PBEsol gives L12 trinickel silicide (under uniaxial strain of -1.6% in the [111] direction) a volume per atom of 10.3 Å3/atom. PET-OMAD-S (machine-learned potential) gives GaAlN2 (P4/mmm) a volume per atom of 8.9 Å3/atom. MACE-MPA-0 (machine-learned potential) gives rocksalt lanthanum monotelluride (No. 225) (P = 4.5 GPa) a volume per atom of 31.8 Å3/atom. In the lab, LaTe (Fm-3m) at ambient pressure shows a volume of 33.22 Å³/atom (diffraction). PBE gives cubic cesium hexachlorotitanate (No. 225) (+1.6% (001) biaxial strain) a volume per atom of 34.0 Å3/atom. Experiment gives unstrained Cs2TiCl6 (Fm-3m) a volume of 29.64 Å³/atom (diffraction). RPBE gives hexagonal Mg5Cd (No. 189) a volume per atom of 22.8 Å3/atom. LAK predicts that loellingite iron diarsenide has a volume per atom of 15.7 Å3/atom. Experiment gives it a volume of 15.19 Å³/atom (diffraction). MACE-MPA-0 (machine-learned potential) predicts that cubic copper (No. 225) (P = 8 GPa) has a volume per atom of 11.4 Å3/atom. When Cu (Fm-3m) at ambient pressure is measured, the volume is 11.83 Å³/atom (diffraction). PBEsol gives cubic niobium (No. 229) a volume per atom of 17.5 Å3/atom. Experimentally, it has a volume of 18.07 Å³/atom (diffraction). r2SCAN gives WC-type molybdenum monocarbide (under uniaxial strain of +1.5% in the [11-20] direction) a volume per atom of 10.4 Å3/atom. PET-OMAD-S (machine-learned potential) gives tetragonal lanthanum oxytelluride (No. 139) (+3% (001) biaxial strain) a volume per atom of 22.2 Å3/atom. When unstrained La2O2Te (I4/mmm) is measured, the volume is 22.26 Å³/atom (diffraction). PET-OMAD-S (machine-learned potential) predicts that Be2AlRh3 (P-3m1) has a volume per atom of 11.4 Å3/atom. PBE gives rock-salt YS (Fm-3m) a volume per atom of 21.1 Å3/atom. When it is measured, the volume is 20.65 Å³/atom (diffraction). PBE predicts that trigonal HfSiC2 (No. 156) has a volume per atom of 13.2 Å3/atom. PBE gives rocksalt tantalum carbide (-0.8% (001) biaxial strain) a volume per atom of 11.1 Å3/atom. Experimentally, unstrained TaC (Fm-3m) has a volume of 11.04 Å³/atom (diffraction). LDA predicts that cubic zinc telluride (No. 216) has a volume per atom of 26.7 Å3/atom. Measurements on it find a volume of 28.22 Å³/atom (diffraction). optB88-vdW predicts that fluorite-type strontium fluoride has a volume per atom of 16.5 Å3/atom. Experimentally, SrF2 (Fm-3m) has a volume of 16.26 Å³/atom (diffraction).